Calculated properties

trigonal Tl₂SrSe₂ in P3̄m1 was studied in r2SCAN, where its volume equals 33.3 Å³ per atom.
Within r2SCAN+rVV10, monoclinic ZnSb₂F₈ in C2/m is found to have a volume of 14.1 Å³ per atom.
Y2AuTe in Cmcm was studied in r2SCAN+rVV10, where its volume equals 26.4 Å³ per atom.
Cd4OS3 in P-43m was studied in r2SCAN, where its volume equals 22.8 Å³ per atom.
Within r2SCAN, orthorhombic Sc₃As₂Se in Immm is found to have a volume of 20.4 Å³ per atom.
Within r2SCAN+D4, rhombohedral GeCl in R3̄m is found to have a volume of 28.3 Å³ per atom.
Within HSE06, Mg4Nb2O9 in P21/c is found to have a volume of 10.5 Å³ per atom. Experimentally, Mg4Nb2O9 (P-3c1) has a volume of 10.79 Å³/atom (diffraction).
Within PBEsol, L11 NiCu in R3̄m is found to have a volume of 10.8 Å³ per atom.
Pd2AgAl in P4/mmm was studied in r2SCAN, where its volume equals 15.1 Å³ per atom.
Within HSE06, pyroxene CaZnGe₂O₆ is found to have a volume of 12.1 Å³ per atom. When CaZnGe2O6 (C2/c) is measured, the volume is 12.01 Å³/atom (298 K, diffraction).
CaAl2Ge2O8 in P-3 was studied in r2SCAN, where its volume equals 13.7 Å³ per atom.
Within r2SCAN+rVV10, orthorhombic In₄S₃ in Pnnm is found to have a volume of 25.3 Å³ per atom.
Within HSE06+D3, rhombohedral Bi₂S₃ in R3̄m is found to have a volume of 24.8 Å³ per atom. When Bi2S3 (Pnma) is measured, the volume is 25.36 Å³/atom (diffraction).
tetragonal CaAg₂SnS₄ in P4̄2m was studied in r2SCAN, where its volume equals 25.8 Å³ per atom.
rhombohedral CdZnTeS in R3m was studied in r2SCAN, where its volume equals 26.9 Å³ per atom.
Within r2SCAN, tetragonal ThPtAl₆ in P4/mmm is found to have a volume of 19.0 Å³ per atom.